Simulation summary

Formula	Space group	System	Theory	Heat of formation [eV atom⁻¹]	measured
MgZnO2	Pnma	-	r2SCAN	-2.09	-
Sr2AlGe3	Pnma	-	r2SCAN+rVV10	-0.60	-
Be2Si2AsP3	C2	-	HSE06	-0.41	-
Ti3C2N	Immm	-	PBEsol	-1.28	-
zinc chromate(VI) (ZnCrO4)	Cmcm	-	r2SCAN	-1.77	-
OsCu72Si23	P-6m2	-	r2SCAN	-0.03	-
Ag2SiS3	Cmc21	-	r2SCAN+rVV10	-0.45	-
Au8(AsO4)7(PO4)	C2	-	HSE06	-0.79	-
KPd2Sn	R-3m	-	r2SCAN	-0.39	-
Hg27S26Br	F-43m	-	HSEsol	-0.27	-
Sr3CuAu2	Cmcm	-	r2SCAN+rVV10	-0.53	-
Gd2GeO5	P21/c	-	r2SCAN	-3.09	-
LiGaSi2O6	C2/c	-	r2SCAN	-2.71	-
columbite ferrous niobate	-	-	r2SCAN	-2.58	-
In3SbSe2	Immm	-	r2SCAN	-0.44	-
D022 vanadium trialuminide	-	-	r2SCAN	-0.34	formation enthalpy -111 kJ/mol (at 298 K, by calorimetry)
Al2Te2Se	Imm2	-	r2SCAN+rVV10	-0.67	-
sodium lanthanum titanate (NaLaTi2O6)	R3	-	HSE06	-3.16	-
NaCaRh4Ge4	P4/mmm	-	r2SCAN	-0.70	-
LaCuSe2	P21/c	-	r2SCAN	-1.54	-
C2SO4F4	P21/c	-	r2SCAN+rVV10	-1.44	-
InV2O5	Cmcm	-	HSE06	-2.29	-
Sr7PbTa32O88	P312	-	r2SCAN	-3.18	-
Cr23C6-type Co23B6	-	-	r2SCAN	-0.08	-
Hf3Ru3GeSb2	P-62m	-	r2SCAN	-0.57	-
GaV3O9	C2/c	-	r2SCAN+U	-2.27	-
LuAl31Sb16P16	C2	-	HSEsol	-0.46	-
AuTi5N4	P63/mmc	-	PBEsol	-1.64	-
Hf7TiO16	F-43m	no spin	r2SCAN0	-3.77	-
Ce2CoSb4	P-4m2	-	r2SCAN+rVV10	-0.80	-
Tm4AsS3	Pm-3m	-	r2SCAN+rVV10	-2.15	-
rhombohedral diantimony triselenide	-	-	r2SCAN+D4	-0.27	Sb2Se3 (orthorhombic, Pnma): formation enthalpy -127.6 kJ/mol (298 K)